Q: What does TPSS give for hexagonal NbTa2N3 (P-62m)?
A: The electronic DOS in a window of about ±0.4 eV centered on the Fermi energy is 0.112 states/eV per atom.

Q: What does DFT-PBE give for InGaAl2N4 (P-42m)?
A: The a-axis lattice constant is 4.598 Å and the unit-cell edge length c is 4.593 Å.

Task: estimate the DFT-PBEsol result for the (10-10) wurtzite GaP surface (16.6 Å film).
Answer: CBM depth below vacuum 3.9 eV
Measurements on GaP (F-43m) find an electron affinity of 4 eV (300 K).

Task: estimate the DFT (r2SCAN) result for a neutral Si-on-Ge antisite in zinc-blende SiGe (F-43m) (32-atom cell, Ge-rich).
Answer: defect formation enthalpy ΔH_f 0.0 eV

Q: What does DFT-PBEsol give for Hf substituting for Nb (site 1 of 2) in Ta3Nb2VC3 (P3m1) (1 in 8)?
A: The substitution energy is 0.0 eV.

Q: What does DFT (r2SCAN) give for the (001) surface of rock-salt SnSe (Fm-3m) (9.0 Å film)?
A: The ionization energy is 4.2 eV.
Experimentally, SnSe (orthorhombic (GeS-type, Pnma)) has an ionisation energy of 4.92 eV ((100) face, XPS secondary cut-off).

Q: What does LDA+U give for the (010) monoclinic TiHfO4 surface (P2_1/m) (7.3 Å film)?
A: The CBM depth below vacuum is 4.0 eV.

Q: What does DFT-PBE give for the (001) Pd surface (5.9 Å film) (remark: doubtful: it includes the strain energy of another functional's geometry)?
A: The surface energy per unit area is 1.5 J/m^2.
Measurements on Pd (fcc, Fm-3m) find a mean surface energy of 2.1 J/m².

Q: What does DFT-PBEsol give for the (110) tetragonal Rb2BrI surface (P4/mmm) (7.1 Å film)?
A: The CBM depth below vacuum is 1.7 eV.

Task: estimate the DFT-PBE result for the (11-20) hexagonal TaTiSi2 surface (P-6m2) (5.8 Å film) (remark: doubtful: it includes the strain energy of another functional's geometry).
Answer: surface energy per unit area 2.0 J/m^2

Q: What does DFT (LDA) give for the neutral N vacancy (V_{N}) (next to 6 Sc) in monoclinic AlSc2N3 (C2/m) (36-atom cell, from the pure elements) (remark: doubtful)?
A: The defect formation enthalpy ΔH_f is 4.4 eV.

Task: estimate the DFT-PBEsol result for Sb replacing Se (Sb_{Se}) (site 6 of 7) in a sheet of Pt4Se7Te (14.3% Sb).
Answer: a-axis lattice constant 3.766 Å, lattice parameter b 6.599 Å, geometric thickness (center to center of the outermost atoms) 7.806 Å, mean distance between the dopant and its 3 nearest neighbours 2.660 Å and per-atom area change ΔA/A_0 1.277 %

Task: estimate the DFT-PBE result for tetragonal Al2CuIr (P4/mmm).
Answer: electronic DOS in a window of about ±0.2 eV centered on the Fermi energy 0.265 states/eV per atom and average band velocity magnitude at E_F 7.152 10⁵ m/s

Q: What does HSE06@PBE give for the (10-10) surface of CsRbCl2 (P-3m1) (16.0 Å film)?
A: The CBM depth below vacuum is 1.5 eV.

Task: estimate the DFT-PBEsol result for the (100) surface of In5P3Bi2 (I-4m2) (8.8 Å film).
Answer: avg. NN distance r_NN 2.611 Å, film thickness (nucleus to nucleus) 8.233 Å and min. internuclear distance 2.515 Å

Task: estimate the DFT-PBEsol result for L12 Ti3Al (Pm-3m).
Answer: calculated electronic band gap 0.0 eV
When Ti3Al (P63/mmc) is measured, the band gap is 0 eV (metallic, no gap).

Q: What does WC give for FeSi-type AlPt?
A: The electronic DOS in a window of about ±0.2 eV centered on the Fermi energy is 0.217 states/eV per atom.

Task: estimate the DFT-PBEsol result for Fe replacing Ta (Fe_{Ta}) in a sheet of TaS2 (1 in 12) (remark: doubtful).
Answer: workfunction 5.3 eV

Task: estimate the r²SCAN+rVV10 result for the (110) orthorhombic TiHfGe2Si2 surface (F222) (4.3 Å film).
Answer: electronic DOS in a window of about ±0.2 eV centered on the Fermi energy 0.455 states/eV per atom

Q: What does DFT-PBEsol give for monoclinic La2Au6SnSiAl2 (C2/m) (remark: doubtful: it includes the strain energy of another functional's geometry)?
A: The formation enthalpy is -0.6 eV atom⁻¹.

Task: estimate the DFT-PBEsol result for the (110) tetragonal Al4PtCoRu2 surface (P4/mmm) (8.4 Å film).
Answer: avg. NN distance r_NN 2.502 Å, film thickness (nucleus to nucleus) 6.511 Å and min. internuclear distance 2.392 Å

Task: estimate the SevenNet-0+D3(BJ) (machine-learned potential) result for the (010) orthorhombic HfGeO4 surface (Cmmm) (10.0 Å film).
Answer: surface energy per unit area 1.5 J/m^2

Q: What does DFT-PBE give for a slab model of the (110) surface of ZnSe (about 12 Å thick, with S for the outermost Se)?
A: The ionization energy is 5.7 eV.

Task: estimate the PW91 result for wurtzite-derived MgGeN2 (remark: doubtful: it includes the strain energy of another functional's geometry).
Answer: formation enthalpy -0.7 eV atom⁻¹